Calculated properties

r2SCAN+rVV10 predicts that La4Te7 (space group P-42m) (remark: without scattering by electrons; metallic, and in good metals electrons carry most of the heat; the lattice part leaves out scattering by electrons, so may be too high) has a phononic thermal conductivity κph parallel to the crystallographic a axis at room temperature from the BTE at the r2SCAN level of 3.10 W m⁻¹ K⁻¹, a BTE-calculated b-direction phonon thermal conductivity κph at room temperature in r2SCAN of 3.10 W m⁻¹ K⁻¹, a κph ∥ c (300 K, BTE, r2SCAN) of 2.33 W m⁻¹ K⁻¹, a direction-averaged phonon thermal conductivity of the isotopically pure crystal at room temperature from the Boltzmann transport equation with r2SCAN of 2.90 W m⁻¹ K⁻¹ and a phonon thermal conductivity κph in the direction where it is highest, from the Boltzmann equation with r2SCAN at room temperature of 3.10 W m⁻¹ K⁻¹.
DFT-HSE06 gives In2Ga3P3S3 (space group Pmm2) a ΔHf of -0.57 eV/atom.
r2SCAN+U gives Ba₂AlV₂F₁₁ (space group P3₂, trigonal) (temperature: 100) a Γ_4ph/Γ_total of heat-carrying phonons at 100 K (r2SCAN+U, BTE) of 9.0 % and a r2SCAN+U BTE phonon MFP at 50% thermal conductivity accumulation at 100 K of 27.5 nm.
DFT-HSE06 gives NaPO₃ (space group P2₁/c, monoclinic) a theoretical band gap of 7.25 eV.
phonons alone in r2SCAN, at 300 K gives LuZnSn (space group P63/mmc) a r2SCAN electron mean free path at room temperature of 20.2 nm.
r2SCAN+rVV10 predicts that the (001) surface of SrGa4Se7 (space group Pc) has a specific surface energy of 0.48 J/m2.
r2SCAN+rVV10 gives KCd₄As₃ (space group R3̄m, rhombohedral) an atomic volume of 25.8 Å^3/atom. In experiments on KCd4As3 (R-3m), the volume is 25.91 Å³/atom (200 K, diffraction).
DFT-PBEsol gives Bi3GaS6 (space group Cmc21) (temperature: 300) a lattice thermal conductivity along the most conductive direction at room temperature from the Boltzmann transport equation with PBEsol of 1.04 W m⁻¹ K⁻¹, an average κL at room temperature without isotope scattering (PBEsol, phonon BTE) of 0.86 W m⁻¹ K⁻¹, a relative contribution of four-phonon processes to the scattering of heat-carrying modes at room temperature, from the Boltzmann transport equation with the PBEsol functional of 14.2 %, a thermal-conductivity-weighted median phonon mean free path Λ50 at room temperature (Boltzmann transport, PBEsol) of 24.3 nm, an a-axis lattice thermal conductivity at room temperature (BTE, PBEsol) of 0.88 W m⁻¹ K⁻¹ and a BTE-calculated LTC parallel to the b axis at room temperature using the PBEsol functional of 0.67 W m⁻¹ K⁻¹.